Computed values

[PET-MAD-S 1.6 (machine-learned potential)] Mg2In4AlZnSn4 [I222]: volume = 24.6 Å³/atom
[DFT-r2SCAN] PbSn2S2Se [Cmc21]: volume = 28.1 Å³/atom
[DFT-r2SCAN] Mg2YAu2 [I4/mmm]: volume = 21.3 Å³/atom
[DFT-PBEsol] Ag2Te2Se [C2/m]: volume = 25.2 Å³/atom
[DFT-PBEsol] Hf2AlSi2 [Immm]: volume = 16.4 Å³/atom
[DFT-r2SCAN] MgZn5Sc3As6 [R3]: volume = 19.2 Å³/atom
[r²SCAN+D3(BJ)] TaSiTe [P4/nmm]: volume = 20.8 Å³/atom
[DFT-PBEsol] Pb3SnSe2Te2 [Cm]: volume = 30.3 Å³/atom
[PET-OMat-S (machine-learned potential)] Co3Cu4 [Imm2]: volume = 11.4 Å³/atom
[DFT-r2SCAN] Lu3TeSe2H3 [R32]: volume = 16.6 Å³/atom
[DFT-PBEsol] Zr3Ga5 [Cmcm]: volume = 17.3 Å³/atom
[MACE-MPA-0 (machine-learned potential)] Cs2CdGeS4 [I-4]: volume = 31.8 Å³/atom
[HISS] ScMnSi [P4/nmm] (remark: doubtful): volume = 17.8 Å³/atom
[r²SCAN+D3(BJ)] Pt5Se7Te3 [Cm]: volume = 21.8 Å³/atom
[DFT-PBEsol] BaTiSe3 [P3m1]: volume = 26.2 Å³/atom
[DFT-PBEsol] Zr4Ti4Zn4GaSi3 [I222]: volume = 16.1 Å³/atom
[DFT-PBEsol] TaNb5Se24I2 [Cccm]: volume = 26.3 Å³/atom
[PET-MAD-S 1.6 (machine-learned potential)] ZnTiF6 [R-3]: volume = 12.9 Å³/atom
[BEEF-vdW] InGa2S4 [Pm]: volume = 22.1 Å³/atom
[DFT-PBEsol] HgZn4S3Se2 [Imm2]: volume = 21.6 Å³/atom
[DFT-PBEsol] Mo2WPt6Cu2Ni [Amm2]: volume = 14.0 Å³/atom
[DFT-PBEsol] YSc2Ag3S6 [P31m]: volume = 20.7 Å³/atom
[DFT-PBEsol] NiAgCu2 [R3m]: volume = 12.5 Å³/atom
[r²SCAN+D3(BJ)] NbRh [P4/mmm]: volume = 15.4 Å³/atom; vs experimental value: volume = 15.38 Å³/atom (diffraction)